Computed values

- cubic ordered NpAs$_{0.75}$P$_{0.25}$ (space group Im$\bar{3}$m): hybrid DFT (HSE06) density of states N(E) averaged over approximately E$_{F}$ ± 0.4 eV 0.607 states/eV per atom, DOS spin polarization near E$_{F}$ 81.75 %, largest on-site spin moment 3.647 Bohr magnetons
- orthorhombic molybdenum diphosphide (space group Cmc2$_{1}$), substitutional vanadium on the Mo site, 1/12 substitution: OFR2 density of states N(E) averaged over approximately E$_{F}$ ± 0.4 eV 0.227 states/eV per atom
- cubic LaGa$_{2}$ intermetallic (space group Fd$\bar{3}$m), substitutional Pb on the Ga site (PbGa), doped with 25% lead: DFT (r2SCAN) density of states N(E) averaged over approximately E$_{F}$ ± 0.4 eV 0.479 states/eV per atom
- hexagonal Ni$_{2}$La$_{2}$SbP (space group P$\bar{6}$m2), substitutional Cu on the Ni site (CuNi) (next to 3 Sb), 1/8 substitution: WC density of states N(E) averaged over approximately E$_{F}$ ± 0.4 eV 0.646 states/eV per atom
- cubic Ir$_{7}$Ga intermetallic (space group Fm$\bar{3}$m), neutral Ir antisite on the Ga site (IrGa), calculated in a cell of 32 atoms: OFR2 density of states N(E) averaged over approximately E$_{F}$ ± 0.4 eV 0.832 states/eV per atom
- alpha-copper(II) orthovanadate: DFT (LDA) density of states N(E) averaged over approximately E$_{F}$ ± 0.4 eV 0.496 states/eV per atom, largest on-site spin moment 0.013 Bohr magnetons
- monoclinic Mo$_{3}$NbS$_{7}$Se (space group Cm): r2SCAN+D3(BJ) density of states N(E) averaged over approximately E$_{F}$ ± 0.4 eV 0.284 states/eV per atom
- cubic cobalt platinum telluride Co$_{2}$PtTe$_{4}$ (space group Fd$\bar{3}$m), neutral Pt antisite on the Co site (PtCo), calculated in a cell of 28 atoms: r2SCAN+rVV10 density of states N(E) averaged over approximately E$_{F}$ ± 0.4 eV 0.348 states/eV per atom
- PuP (space group Fm-3m), S substituting for P, 1 in 16: DFT (PBEsol) density of states N(E) averaged over approximately E$_{F}$ ± 0.4 eV 2.855 states/eV per atom, DOS spin polarization near E$_{F}$ 93.54 %, net μ$_{spin}$ per cell 79.13 Bohr magnetons, largest on-site spin moment 4.555 Bohr magnetons
- orthorhombic Zr$_{2}$Ni$_{3}$ intermetallic (space group Cmce): hybrid DFT (HSE06) density of states N(E) averaged over approximately E$_{F}$ ± 0.4 eV 0.731 states/eV per atom
- tetragonal ordered NbW$_{0.25}$Mo$_{0.75}$ (space group P4/mmm), substitutional Ta on the Mo site (TaMo) (site 1 of 2), 1/12 substitution: hybrid DFT (HSE06) density of states N(E) averaged over approximately E$_{F}$ ± 0.4 eV 0.633 states/eV per atom
- trigonal tungsten titanium molybdenum sulfide W$_{2}$TiMoS$_{8}$ (space group P3m1): HSEsol density of states N(E) averaged over approximately E$_{F}$ ± 0.4 eV 0.091 states/eV per atom
- tetragonal USbTe (space group P4/nmm): DFT (r2SCAN) density of states N(E) averaged over approximately E$_{F}$ ± 0.4 eV 0.922 states/eV per atom, DOS spin polarization near E$_{F}$ 79.79 %, largest on-site spin moment 2.623 Bohr magnetons; vs experiment: ordered moment = 1.93 μB (tetragonal P4/nmm, single crystal, for U, magnetization)
- AlB2-type titanium diboride (space group P6/mmm), substitutional Ru on the Ti site (RuTi), 1/8 substitution: DFT (r2SCAN) density of states N(E) averaged over approximately E$_{F}$ ± 0.4 eV 0.241 states/eV per atom
- orthorhombic gold indium antimonide Au$_{4}$In$_{3}$Sb (space group Pmm2), substitutional Hg on the Au site (HgAu) (next to 2 Au, 3 In and 4 Sb), doped with 25% mercury: hybrid DFT (HSE06) density of states N(E) averaged over approximately E$_{F}$ ± 0.4 eV 0.318 states/eV per atom
- tetragonal Ca$_{2}$SnBi$_{4}$ intermetallic (space group I4/mmm), neutral Bi-site vacancy (VBi), calculated in a cell of 28 atoms: hybrid DFT (HSE06) density of states N(E) averaged over approximately E$_{F}$ ± 0.4 eV 0.408 states/eV per atom
- monoclinic platinum telluride Pt$_{2}$Te$_{3}$ (space group C2/m), substitutional Zn on the Pt site (ZnPt) (next to 6 Te), 1/12 substitution: DFT (r2SCAN) density of states N(E) averaged over approximately E$_{F}$ ± 0.4 eV 0.368 states/eV per atom
- orthorhombic Ru$_{2}$CoAl$_{3}$ intermetallic (space group Fmmm), substitutional Zn on the Al site (ZnAl) (next to 2 Co and 6 Ru), 1/12 substitution: DFT (PBEsol) density of states N(E) averaged over approximately E$_{F}$ ± 0.4 eV 0.766 states/eV per atom
- tetragonal Pt$_{2}$CuAl intermetallic (space group P4/mmm), substitutional Si on the Al site (SiAl), doped with 25% silicon: BEEF-vdW density of states N(E) averaged over approximately E$_{F}$ ± 0.4 eV 0.226 states/eV per atom
- tetragonal Y$_{2}$PdAu$_{3}$Al$_{4}$ intermetallic (space group P$\bar{4}$m2), substitutional Pt on the Pd site (PtPd), 1/4 substitution: DFT (PBEsol) density of states N(E) averaged over approximately E$_{F}$ ± 0.4 eV 0.481 states/eV per atom
- tetragonal iridium (space group I4/mmm), Sc substitutional (ScIr), 1/36 substitution: hybrid DFT (HSE06) density of states N(E) averaged over approximately E$_{F}$ ± 0.4 eV 0.688 states/eV per atom
- Rh7Pt5 (space group C2/m), Fe substituting for Rh (next to 5 Pt and 7 Rh), 1 in 21: DFT (r2SCAN) density of states N(E) averaged over approximately E$_{F}$ ± 0.4 eV 1.353 states/eV per atom, DOS spin polarization near E$_{F}$ 4.97 %, net μ$_{spin}$ per cell 7.397 Bohr magnetons, largest on-site spin moment 3.433 Bohr magnetons
- θ-TaN (space group P-6m2): r2SCAN+rVV10 density of states N(E) averaged over approximately E$_{F}$ ± 0.4 eV 0.040 states/eV per atom
- hexagonal FeCo$_{9}$ intermetallic (space group P$\bar{6}$m2), substitutional Ni on the Co site (NiCo) (site 5 of 5), doped with 11.1% nickel: rVV10 density of states N(E) averaged over approximately E$_{F}$ ± 0.4 eV 1.053 states/eV per atom, DOS spin polarization near E$_{F}$ -44.42 %, net μ$_{spin}$ per cell 15.44 Bohr magnetons, largest on-site spin moment 2.327 Bohr magnetons
- PdAgZnIn (space group F-43m), Al substituting for Zn, 1 in 8: DFT (r2SCAN) density of states N(E) averaged over approximately E$_{F}$ ± 0.4 eV 0.282 states/eV per atom
- tetragonal lanthanum ruthenium nickel silicide La$_{2}$RuNi$_{3}$Si$_{4}$ (space group P$\bar{4}$m2), substitutional Fe on the Ru site (FeRu), 1/4 substitution: AM05 density of states N(E) averaged over approximately E$_{F}$ ± 0.4 eV 0.546 states/eV per atom
- Ti2C (space group I41/amd), Mg substituting for Ti, 1 in 16: hybrid DFT (HSE06) density of states N(E) averaged over approximately E$_{F}$ ± 0.4 eV 0.397 states/eV per atom
- tetragonal Pt$_{2}$Pd$_{3}$ intermetallic (space group I4/mmm), substitutional Li on the Pd site (LiPd) (next to 8 Pd and 4 Pt), 1/15 substitution: DFT (PBEsol) density of states N(E) averaged over approximately E$_{F}$ ± 0.4 eV 1.476 states/eV per atom
- LaCuAs (space group Cmcm): vdW-DF-cx density of states N(E) averaged over approximately E$_{F}$ ± 0.4 eV 0.621 states/eV per atom
- hexagonal palladium carbide Pd$_{3}$C (space group P6$_{3}$22): TM density of states N(E) averaged over approximately E$_{F}$ ± 0.4 eV 0.429 states/eV per atom
- monoclinic Al$_{2}$In$_{3}$N$_{3}$As$_{2}$ (space group Cm), neutral N-site vacancy (VN) (site 2 of 3), calculated in a cell of 30 atoms: GAM density of states N(E) averaged over approximately E$_{F}$ ± 0.4 eV 0.196 states/eV per atom
- orthorhombic Rh$_{4}$CuAl$_{3}$ intermetallic (space group Pmmm), substitutional Ni on the Cu site (NiCu), 1/4 substitution: DFT (r2SCAN) density of states N(E) averaged over approximately E$_{F}$ ± 0.4 eV 0.428 states/eV per atom